DFT results

At the PET-MAD-S 1.6+D3(BJ) (machine-learned potential) level, ordered Zr$_{0.25}$Ti$_{0.75}$O$_2$ (C222) shows a volume of 12.0 Å^3/atom. At the MACE-MPA-0 (machine-learned potential) level, alpha-CdSO4 (Pmn21) (-4.5% uniaxial strain along [001]) shows a volume of 12.5 Å^3/atom. In experiments on unstrained CdSO4 (Pmn21), the volume is 12.12 Å³/atom (diffraction). At the PBEsol level, ScInGa2O6 (R3) (+1.6% biaxial strain in the (0001) plane) shows a volume of 11.0 Å^3/atom. According to r2SCAN, CuPdAgIn (F-43m) has a volume of 16.0 Å^3/atom. At the r2SCAN level, Al$_2$BN$_3$ (P3m1) shows a volume of 9.0 Å^3/atom. According to PET-OMat-S (machine-learned potential), rock-salt SnTe (Fm-3m) (at 2 GPa) has a volume of 31.3 Å^3/atom. In the lab, SnTe (Fm-3m) at ambient pressure shows a volume of 31.11 Å³/atom (diffraction). According to MACE-MPA-0 (machine-learned potential), CeNi2Ga2 (I4/mmm) has a volume of 17.3 Å^3/atom. According to vdW-DF-cx, Cd (Im-3m) has a volume of 21.7 Å^3/atom. In the lab, Cd (P63/mmc) shows a volume of 21.59 Å³/atom (diffraction).